Simulation summary

PBE predicts that the (001) surface of MnP-type PdGe (Pnma) (6.3 Å film) has an E_surf of 1.15 J/m². PBE gives CaNi2Si2 (I4/mmm) a lattice parameter along the a axis of 4.002 Å and a lattice parameter c of 9.661 Å. Measurements on CaNi2Si2 (I4/mmm) find a = 3.987, c = 9.672 Å (diffraction). PBEsol predicts that the aluminum(10-11) surface (R-3m) (film thickness 17.5 Å) has an E_vac − E_F of 4.21 eV. In experiments on Al (phase not stated), the work function is 4.2 eV (value at 0 K). LDA gives a two-dimensional (2D) nanosheet of ZrTiHf4S12 (remark: doubtful: it includes the strain energy of another functional's geometry) an alloy formation energy referenced to the corresponding ZrHf2S6 and TiHf2S6 sheets of 2.481 meV per atom. rev-vdW-DF2 gives a two-dimensional (2D) nanosheet of PbSnO2 (P4mm) (4L) a cleaving energy of 0.74 J/m². PBEsol gives ordered ZnS0.75Se0.25 (P3m1) a calculated widest DOS gap near the Fermi level E_F of 1.592 eV and a calculated occupied-unoccupied gap of 1.592 eV. RPBE predicts that a neutral indium-site vacancy (V(In)) in In2AlP3 (P-3m1) (24-atom cell, chemical potentials of the pure elements) (remark: doubtful: it includes the strain energy of another functional's geometry) has a formation energy E_f of 1.71 eV. PBE predicts that a two-dimensional (2D) nanosheet of ordered W0.5Mo0.5O3 (Pmc2_1) (2L) (remark: doubtful) has an E_vac − E_VBM of 7.38 eV. BLYP predicts that the NbWCN(11-20) surface (P3m1) (film thickness 4.4 Å) (remark: doubtful: it includes the strain energy of another functional's geometry) has an E_surf of 2.74 J/m². HSE06@PBE predicts that the InGaS3(10-10) surface (R32) (film thickness 3.7 Å) has a conduction band minimum below the vacuum level of 4.12 eV. PBEsol gives Cu substituting for Ni (6-fold site) in LaNiZn (P31m) (1 in 9) a DOS within ~0.4 eV of E_F of 0.679 states/eV per atom. HSE06@PBE predicts that the CdSb-type zinc monoarsenide(010) surface (film thickness 7.3 Å) has a conduction band minimum below the vacuum level of 3.66 eV.